{"compound": "C16 Zr2Ni", "system": "-1.5% uniaxial deformation along [100]", "method": "PET-MAD-S 1.6 (machine-learned potential)", "atomic volume [Å³/atom]": 18.5, "lab value": "unstrained Zr2Ni (I4/mcm): volume = 18.32 Å³/atom (diffraction)"}
{"compound": "Janus SnSSe", "method": "optB88-vdW", "atomic volume [Å³/atom]": 25.5}
{"compound": "CuPt-ordered InP0.5As0.5", "system": "+1% uniaxial deformation along [0001]", "method": "GFN1-xTB (tight binding)", "atomic volume [Å³/atom]": 27.3}
{"compound": "FeCo2", "space_group": "P-6m2, #187", "method": "PET-OMat-S (machine-learned potential)", "atomic volume [Å³/atom]": 10.0}
{"compound": "ordered Ge0.5Si0.5O2", "space_group": "P321, #150", "system": "biaxial ε_∥ = +1%, (0001) plane", "method": "PET-OMat-S (machine-learned potential)", "atomic volume [Å³/atom]": 17.5}
{"compound": "ZnCuO2", "space_group": "P4mm, #99", "method": "rev-vdW-DF2", "atomic volume [Å³/atom]": 12.6}
{"compound": "ordered In0.75Ga0.25As0.75Sb0.25", "space_group": "Amm2, #38", "method": "LDA", "atomic volume [Å³/atom]": 27.8}
{"compound": "Cs4ZrSnI12", "space_group": "R-3m, #166", "system": "biaxial ε_∥ = +1.5%, (11-20) plane", "method": "PET-MAD-S 1.6+D3(BJ) (machine-learned potential)", "atomic volume [Å³/atom]": 43.9}
{"compound": "β-Fe2PO5", "space_group": "I41/amd", "system": "at 5 GPa", "method": "r2SCAN", "atomic volume [Å³/atom]": 10.8, "lab value": "Fe2PO5 (I41/amd) at ambient pressure: volume = 11.08 Å³/atom (293 K, diffraction)"}
{"compound": "ordered In0.5Ga0.5P0.5Sb0.5", "space_group": "Pm, #6", "system": "-2.25% uniaxial deformation along [100]", "method": "PBEsol", "atomic volume [Å³/atom]": 26.6}
{"compound": "Mg2ZnO3", "space_group": "P-3m1, #164", "system": "biaxial ε_∥ = -1%, (11-20) plane", "method": "PET-MAD-S 1.6 (machine-learned potential)", "atomic volume [Å³/atom]": 9.3}
{"compound": "ordered LiTa0.5Nb0.5O3", "space_group": "R-3, #148", "system": "+1% uniaxial deformation along [11-20]", "method": "PBEsol", "atomic volume [Å³/atom]": 10.6}